## rhombohedral LiSbBr4 (space group R-3m)
PET-MAD-S 1.6+D3(BJ) (machine-learned potential) results
average volume per atom: 26.4 Å³ per atom

## tetragonal InSc2N3 (space group I4/mmm)
SevenNet-l3i5 (machine-learned potential) results
B0: 185 GPa

## L12 Pd3Pt (space group Pm-3m)
DFT (PBE) results
B0: 189 GPa

## trigonal ordered Mg0.5Zn0.5O (space group P3m1)
DFT (PBEsol) results
remark: doubtful: it includes the strain energy of another functional's geometry
total energy with respect to the Pmc21 structure: 0.79 meV atom⁻¹

## trigonal Al2InPt (space group P-3m1)
PET-OMAD-S (machine-learned potential) results
frequency of the lowest Γ-point optical mode (negative values denote imaginary frequencies): 45.37 cm-1

## AuCuSn2 (space group P3m1), +2% uniaxial strain along [0001]
PET-OMat-S (machine-learned potential) results
average volume per atom: 21.7 Å³ per atom

## trigonal ordered VSSe0.5Te0.5 (space group P3m1)
DFT-LDA results
remark: doubtful: it includes the strain energy of another functional's geometry
formation energy: -0.87 eV/atom

## orthorhombic ordered Ga0.5Al0.5As (space group Pmc21)
PBEsol+D3(BJ) results
average volume per atom: 22.4 Å³ per atom

## chalcopyrite silver gallium selenide
PET-MAD-S 1.6 (machine-learned potential) results
single-crystal elastic constant C44: 22.04 GPa
VRH Poisson's ratio: 0.354
isotropic aggregate VP: 3.686 km s⁻¹
transverse acoustic velocity vT in polycrystalline form: 1.754 km s⁻¹
elastic Debye temperature θD: 201.2 K
experimental value: C44 21.2 GPa (inelastic neutron scattering), Debye temperature 156 K (chalcopyrite)

## cubic HfSiO4 (hafnium silicate) (space group F-43m), (001) in-plane biaxial strain of -1.5%
GW (G0W0@PBE) results
computed energy gap: 6.92 eV
experimental value: unstrained HfSiO4 (amorphous): band gap 6.0 eV

## monoclinic Cu7InO4 (space group C2/m)
DFT (PBE) results
lattice parameter a: 6.402 Å
lattice parameter b: 6.040 Å
unit cell dimension c: 9.216 Å
mass density: 5.894 g/cc
⟨dNN⟩: 1.907 Å
angle β between the conventional lattice vectors a and c: 99.60 deg

## rhombohedral CuAg3Cl2Br2 (space group R-3m)
DFT-LDA results
formation energy: -0.58 eV/atom

## tetragonal PtCoMn2 (space group P4/mmm), at the lattice parameters of Mn2CoNi
DFT-LDA results
net magnetization: 1.68 μB per atom

## trigonal PbGe2C (space group P3m1), (0001) in-plane biaxial strain of -3%
rev-vdW-DF2 results
average volume per atom: 19.2 Å³ per atom

## ZnMn3O7 (space group R-3), +1% biaxial strain in the (0001) plane
DFT (PBEsol) results
average volume per atom: 10.7 Å³ per atom

## tetragonal Sn2HfO6 (space group I4/mmm)
revPBE results
remark: doubtful: it includes the strain energy of another functional's geometry
formation energy: -1.83 eV/atom

## orthorhombic ordered Sn0.5Si0.5O2 (space group Cmmm), (010) in-plane biaxial strain of +1.2%
RPBE results
average volume per atom: 10.8 Å³ per atom

## GaInN2 (space group P3m1)
r2SCAN meta-GGA results
frequency of the lowest Γ-point optical mode (negative values denote imaginary frequencies): 105.4 cm-1

## Na2Cd3Se4 (space group P-43m)
DFT (PBEsol) results
average volume per atom: 27.8 Å³ per atom

## trigonal ordered Cd0.5Zn0.5Se0.5Te0.5 (space group P3m1), uniaxial strain ε = -1.5% along [1-100]
Stillinger-Weber (force field) results
remark: without LO-TO splitting
highest phonon wavenumber at q = 0 (without LO–TO splitting): 299 cm-1

## 4H-germanium, (10-10) in-plane biaxial strain of -1.5%
Tersoff (force field) results
frequency of the lowest Γ-point optical mode (negative values denote imaginary frequencies): 74.23 cm-1

## trigonal SnZr2SrBa2O9 (space group P3m1), (0001) in-plane biaxial strain of +2%
rigid-ion Morse (force field) results
average volume per atom: 14.7 Å³ per atom

## orthorhombic ZrHf2O6 (space group Immm)
r2SCAN meta-GGA results
remark: doubtful
hole effective mass (harmonic mean over directions): 0.708 m0

## rhombohedral PdNi (space group R-3m)
PET-OMat-S (machine-learned potential) results
average volume per atom: 13.3 Å³ per atom